Formula	Space group	System	Theory	Remark	Result	lab value
rock-salt titanium nitride	No. 225	-	MEAM (force field)	-	atomic volume 9.5 A^3/atom	volume 9.49 Å³/atom (diffraction)
SSe2Zn3	No. 119	+0.8% biaxial strain in the (001) plane	PBEsol	-	atomic volume 21.3 A^3/atom	-
AsAuC2Ta4	No. 187	-	PBEsol	-	bulk resistivity at room temperature 30.9 μΩ cm	-
CoIr3Ta2	No. 166	-	r2SCAN	-	elastic stiffness constant C33 530.5 GPa; elastic stiffness constant C44 115.4 GPa; ν (Hill average) 0.312; longitudinal acoustic velocity (polycrystalline average) 5.128 km/s; transverse sound velocity vt of the polycrystalline aggregate 2.679 km/s; Debye temperature derived from elastic moduli 362.3 K	-
In3NaP2Te2	No. 115	-1% biaxial strain in the (001) plane	PBEsol	-	lowest Γ-point phonon frequency excluding acoustic modes (imaginary reported as negative) 18.37 cm^-1	-
MgCd3O4	P-43m	-	r2SCAN	without LO-TO splitting	maximum zone-center phonon frequency (no LO-TO splitting) 504 cm^-1	-
BiBrIPTe2	No. 6	-	r²SCAN+D3(BJ)	-	unit-cell parameter a 6.722 Å; cell length b 4.081 Å; unit-cell edge length c 7.300 Å; theoretical density 5.825 g/cm³; average distance from each atom to its closest neighbor 2.763 Å; avg. distance from I to its 3 NNs 3.247 Å	-
Mg2N2Zn	No. 12	-	SevenNet-l3i5 (machine-learned potential)	-	atomic volume 13.9 A^3/atom	-
Hf2Mo2V	No. 166	-	r2SCAN	-	density of electronic states g(E) within roughly 0.2 eV on either side of the Fermi level 1.035 states/eV per atom	-
Ge4Ru3W	No. 146	-	SevenNet-l3i5 (machine-learned potential)	-	bulk modulus 141 GPa	-
GeInLaZn2	No. 44	-	PBEsol+D3(BJ)	-	density of electronic states g(E) within roughly 0.2 eV on either side of the Fermi level 0.388 states/eV per atom	-
Ca2Cs4STe3	No. 8	+1.5% shear strain between [001] and [010]	PBEsol	without LO-TO splitting	maximum zone-center phonon frequency (no LO-TO splitting) 278 cm^-1	-
zinc-blende magnesium selenide	No. 216	-	r2SCAN	-	atomic volume 26.3 A^3/atom	-
AgGeIn2Sr	No. 107	-	r2SCAN	-	theoretical density 6.652 g/cm³; average distance from each atom to its closest neighbor 2.836 Å; unit-cell parameter a 4.542 Å; unit-cell edge length c 12.05 Å; average nearest-neighbor distance at the 5-coordinate Ag site 2.766 Å	-
IrO4W	No. 65	-	PBEsol	-	formation energy per atom -1.43 eV per atom	-
Ag3Cs2NaRb2S4	No. 42	on the lattice of Cs2Rb2K3NaS4	r2SCAN	without LO-TO splitting	maximum zone-center phonon frequency (no LO-TO splitting) 187 cm^-1	-
BrHOPb	No. 186	-	PBEsol	-	computed direct band gap 2.983 eV	-
SiV2	No. 140	-	PBEsol	-	density of electronic states g(E) within roughly 0.2 eV on either side of the Fermi level 1.093 states/eV per atom; GH 106.9 GPa; VRH-averaged elastic modulus E 272.4 GPa; elastic stiffness constant C11 303.2 GPa; elastic stiffness constant C12 166.0 GPa; elastic stiffness constant C13 132.8 GPa	-
BiGaO3	Cm	+2% biaxial strain in the (001) plane, other dimensions held	revM06	-	computed Eg 5.38 eV	-
Ba6MgS8Zn	No. 155	-	MACE-MPA-0 (machine-learned potential)	-	bulk modulus 38 GPa	-
Cu3Ir2Pt	No. 187	+0.75% biaxial strain in the (0001) plane	HSE06	-	atomic volume 13.5 A^3/atom	-
Ga5P4As	R3m	-	SevenNet-0 (machine-learned potential)	-	atomic volume 21.4 A^3/atom	-
CuSnY	No. 186	-	optB86b-vdW	-	density of electronic states g(E) within roughly 0.2 eV on either side of the Fermi level 0.163 states/eV per atom	-
ZrVSi	P4/nmm	-	PET-OMAD-S (machine-learned potential)	without LO-TO splitting	maximum zone-center phonon frequency (no LO-TO splitting) 376 cm^-1	-